Simulation summary

With PBE, we obtain for cubic silicon diphosphide a ΔEf of -0.1 eV per atom.
Calculations on spinel zinc thiochromite (space group Fd-3m) with HSEsol yield a ΔEf of -1.1 eV per atom.
Calculations on V4KO10 (space group Cmcm) with vdW-DF-cx yield a ΔEf of -2.4 eV per atom.
Calculations on KSi2P3 (space group C2/c) with revPBE+D3 yield a ΔEf of -0.4 eV per atom.
Calculations on Fe3Si (space group Fm-3m) with r2SCANh yield a ΔEf of -0.1 eV per atom. In experiments on Fe3Si (Fm-3m), the formation enthalpy is -94.1 kJ/mol (298 K).
Calculations on L12 Pt3Lu with BLYP yield a ΔEf of -1.1 eV per atom.
With HSE06+D3, we obtain for zirconium silicon sulfide (space group P4/nmm) a ΔEf of -1.5 eV per atom.
With r2SCAN, we obtain for ytterbium monoarsenide (space group Fm-3m) a ΔEf of -1.4 eV per atom. When it is measured, the formation enthalpy is -61.8 kcal/mol (NaCl structure).
Calculations on CdMoTeO6 (space group P-421m) with r2SCAN+rVV10 yield a ΔEf of -1.7 eV per atom.
Calculations on Cs2AgF4 (space group Cmce) with BEEF-vdW yield a ΔEf of -2.2 eV per atom.
Calculations on triiron aluminide (space group Fm-3m) with HSE06+D3 yield a ΔEf of -0.1 eV per atom. In experiments on it, the formation enthalpy is -0.202 eV/atom (assessed experimental data).
Calculations on neodymium tetraboride (space group P4/mbm) with revPBE+D3 yield a ΔEf of -0.6 eV per atom. When NdB4 (P4/mbm) is measured, the formation enthalpy is -266 kJ/mol (give or take 0.016, at 298 K).